DFT results

## tetragonal Nb2TiAu2 (I4/mmm, No. 139)
HSE06 hybrid DFT results
E_f: -0.1 eV atom⁻¹

## rhombohedral CuGePTe (R3m, No. 160)
GGA-PBEsol results
bulk modulus: 68 GPa

## cubic HfNi4Au (F-43m, No. 216)
r2SCAN+rVV10 results
calculated band gap E_g: 0.0 eV

## cubic Fe3O4 (Fd-3m, No. 227), P = 5 GPa
PBEsol+SOC results
net spin moment: 0.9 μ_B/atom
experimental value: Fe3O4 (Fd-3m) at ambient pressure: saturation moment per atom 0.5804 μB (5 K)